Computed values

Calculations on 1T-vanadium diselenide (at 1.5 GPa) with r²SCAN+D3(BJ) yield a volume of 19.6 Å³/atom. Calculations on NiAs-type aluminum arsenide (-2% biaxial strain in the (0001) plane) with r²SCAN+D3(BJ) yield a volume of 17.3 Å³/atom. In experiments on unstrained AlAs (F-43m), the volume is 22.67 Å³/atom (diffraction).